Computed values

[DFT-r2SCAN] tetragonal AlCu2InSe4 (No. 82), ε_biax = +1.5% in the (001) plane, all other strains zero (remark: without LO-TO splitting): highest phonon wavenumber at q = 0 (without LO–TO splitting) = 331 1/cm
[SCAN] tetragonal magnesium telluride (No. 136): volume = 35.0 A^3/atom [measured: MgTe (P63mc): volume = 33.00 Å³/atom (diffraction)]